Calculated properties

CdS (#63) / vdW-DF-C09 / cell volume per atom: 21.0 A^3/atom [observed: CdS (F-43m): volume = 24.81 Å³/atom (diffraction)]
chalcopyrite AgGaSe₂ / DFT-r2SCAN / cell volume per atom: 24.9 A^3/atom [observed: volume = 24.26 Å³/atom (diffraction)]
CdZr₃C₂ (#194) / SOGGA / cell volume per atom: 16.1 A^3/atom
Zr₂Ti₂IrCu (#123) / r2SCAN+SOC / cell volume per atom: 17.3 A^3/atom
Y₃MnAl₃Sn₂ (#189) / DFT-r2SCAN / cell volume per atom: 22.0 A^3/atom
Ta₂Ru₄NiPt (#123) / DFT-PBEsol / cell volume per atom: 14.1 A^3/atom
C₁₄H₁₀N₄O₄ (#2), at 2 GPa / r2SCAN+D3(BJ)-ATM / cell volume per atom: 9.1 A^3/atom [observed: C14H10N4O4 (P-1) at ambient pressure: volume = 10.53 Å³/atom (298 K, diffraction)]
Ag₃NbO₄ (#121) / r2SCAN+rVV10 / cell volume per atom: 16.0 A^3/atom
GaAl4N2P3 (I-4m2), +1% uniaxial strain along [001] / vdW-DF-cx / cell volume per atom: 16.2 A^3/atom
RhAg2Cu2Al5 (Cm) / DFT-PBEsol / cell volume per atom: 15.2 A^3/atom
LaGa₂ (#191) / MS2 / cell volume per atom: 23.4 A^3/atom [observed: volume = 23.79 Å³/atom (diffraction)]
face-centered cubic Pd / WC / cell volume per atom: 14.7 A^3/atom [observed: volume = 14.71 Å³/atom (diffraction)]